How well do first-principles methods describe Yb8Ge3Sb5 (I4/mmm)?

Volume. Calculations give 26.35 Å³/atom with r2SCAN+rVV10. Measurements give 26.93 Å³/atom (293 K, diffraction).